We ran PET-MAD-S 1.6 (machine-learned potential) on Ta6MoRh in Cmmm (remark: without LO-TO splitting) and found that its highest phonon wavenumber at q = 0 (without LO–TO splitting) is 202 cm⁻¹.
When NaK2AgO2 in I4/mmm is calculated with r2SCAN+D3(BJ), the volume per atom is 20.7 Å³ per atom.
We ran MACE-MPA-0 (machine-learned potential) on HfAlSe in P4/nmm and found that its volume per atom is 19.4 Å³ per atom.
We ran HISS+SOC on Hf4AuZnN2 in P-6m2 and found that its volume per atom is 15.7 Å³ per atom.
We ran r²SCAN on CuAgCdSnSSe3 in P1 and found that its maximum phonon frequency at Γ (simulation cell) is 311.6 cm⁻¹ and its energy of mixing ΔE_mix (reference states: Ag2CdSnSSe3 and Cu2CdSnSSe3, both in space group Cm) is -1.425 meV per atom.
When InGa2Sb3 in Cmc21 is calculated with PBEsol (remark: without LO-TO splitting), the highest phonon wavenumber at q = 0 (without LO–TO splitting) is 215 cm⁻¹.
We ran PBEsol on MnGaSn in I4mm (on the lattice of MnAlSn) (remark: without LO-TO splitting) and found that its highest phonon wavenumber at q = 0 (without LO–TO splitting) is 256 cm⁻¹.
When NaMnSb in P4/nmm is calculated with PBEsol (remark: not the ground state), the volume per atom is 25.0 Å³ per atom.
When BaSrPdZn in R3m is calculated with r²SCAN, the density is 4.615 g/cc, the average distance from each atom to its closest neighbor is 2.958 Å, the lattice constant a is 4.495 Å, the unit-cell edge length c is 24.47 Å and the average nearest-neighbor distance at the 3-coordinate Zn site is 2.595 Å.
We ran MGGAC on WOF3 in Cmcm (+2.4% biaxial strain in the (100) plane) and found that its density of electronic states g(E) within roughly 0.2 eV on either side of the Fermi level is 0.684 states/eV per atom.
When SrCrF6 in P312 is calculated with PBEsol+U, the magnetic moment is 0.25 μ_B/atom.
We ran HSE06 on SnGe4Si in Imm2 (at 3 GPa) and found that its computed minimum direct energy gap is 0.662 eV.
We ran r²SCAN on SrAgSi3 in I4mm (+2.4% biaxial strain in the (110) plane) and found that its density of electronic states g(E) within roughly 0.2 eV on either side of the Fermi level is 0.217 states/eV per atom, its strain energy is 8.222 meV per atom and its mean in-plane stress (negative in compression) is 2.805 GPa.
When Ru6ZnSi in P4/mmm (on the lattice of Fe6ZnSi) is calculated with r²SCAN, the average distance from each atom to its closest neighbor is 2.479 Å and the d_avg (Ru site to first-shell neighbours) is 2.609 Å.
When TiP-type MoC (at 4 GPa) is calculated with HSE06, the computed bandgap is 0.00 eV. When MoC (phase not stated) at ambient pressure is measured, the band gap is 0 eV (a metal, no gap).
We ran PBEsol on LiZrRhGe in F-43m and found that its lowest q = 0 optical phonon frequency ν_opt (minus sign if imaginary) is 178.4 cm⁻¹, its direction-averaged optical dielectric constant is 17.75, its n_avg (long-wavelength limit, mean over directions) is 4.213 and its ne − no is 0.000.
We ran evGW0@r2SCAN on Ag3PS4 in Pmn21 (+1% biaxial strain in the (100) plane) and found that its computed bandgap is 2.13 eV. As measured, unstrained Ag3PS4 (Pmn21) has an optical gap of 2.43 eV (at room temperature, by diffuse reflectance).
We ran B1WC on CdMg3STe3 in R3m and found that its computed bandgap is 2.50 eV.
When CuAg3Si2Se6 in P1 is calculated with HSE06, the average nearest-neighbor distance around Ag (CN = 4) is 2.669 Å.
We ran AM05 on PtZn2In in I-4m2 and found that its density of electronic states g(E) within roughly 0.2 eV on either side of the Fermi level is 0.162 states/eV per atom and its avg. Fermi velocity vF is 11.70 10⁵ m/s.
We ran r²SCAN on Ru2Si in P-62m (on the lattice of Pd2Si) and found that its magnetic moment is 0.27 μ_B/atom.
When B3 MgSe is calculated with RPA@r2SCAN, the ΔHf is -1.52 eV per atom. In the lab, MgSe (phase not stated) shows a formation enthalpy of -65.2 kcal/mol (298 K).
We ran WC on Mg2SSe in P-4m2 (+2.4% uniaxial strain along [001]) and found that its computed minimum direct energy gap is 2.635 eV.
When Ba3La in P4/mmm is calculated with PBEsol (remark: without LO-TO splitting), the highest phonon wavenumber at q = 0 (without LO–TO splitting) is 76 cm⁻¹.
We ran HISS on Ti3WAl4 in C2/m and found that its computed bandgap is 0.00 eV.
We ran r2SCAN+D3(BJ)-ATM on Rb2LaBiSe4 in P2/m and found that its direction-averaged optical dielectric constant is 6.082 and its n_avg (long-wavelength limit, mean over directions) is 2.466.
When rock-salt CrC (-0.8% biaxial strain in the (110) plane) is calculated with SOGGA, the density of electronic states g(E) within roughly 0.2 eV on either side of the Fermi level is 1.024 states/eV per atom, the avg. Fermi velocity vF is 3.177 10⁵ m/s, the spin polarization near EF is 17.87 %, the maximum site-projected spin moment is 0.265 μB, the strain energy is 2.134 meV per atom and the mean in-plane stress (negative in compression) is -4.832 GPa.
We ran HSE12 on Sc2NbSi2 in P4/mbm and found that its density of electronic states g(E) within roughly 0.2 eV on either side of the Fermi level is 0.427 states/eV per atom.
When TiMnRhSi in F-43m is calculated with PBEsol+SOC, the orientationally averaged effective hole mass (harmonic average) is 0.324 m_e.
When Zr3Rh in Pm-3n is calculated with HSE03+SOC, the computed bandgap is 0.00 eV. When Zr3Rh (phase not stated) is measured, the band gap is 0 eV (a metal, no gap).
We ran HSE06 on hexagonal Co2Ge in P63/mmc and found that its volume per atom is 11.0 Å³ per atom.
We ran PBEsol on HSE06 bands + spin-orbit coupling on 4H-SnS2 and found that its isotropically averaged electron mobility μe at 300 K is 90.44 cm² V⁻¹ s⁻¹, its ab-plane electron mobility μe at T = 300 K is 98.34 cm² V⁻¹ s⁻¹, its μe along c at 300 K is 74.64 cm² V⁻¹ s⁻¹, its average in-plane electron mobility at 300 K (strain plane) is 98.34 cm² V⁻¹ s⁻¹ and its μe at 300 K (⊥ strained plane) is 74.64 cm² V⁻¹ s⁻¹. In the lab, SnS2 (P-3m1) shows an electron mobility of 50 cm²/(V s) (single crystal).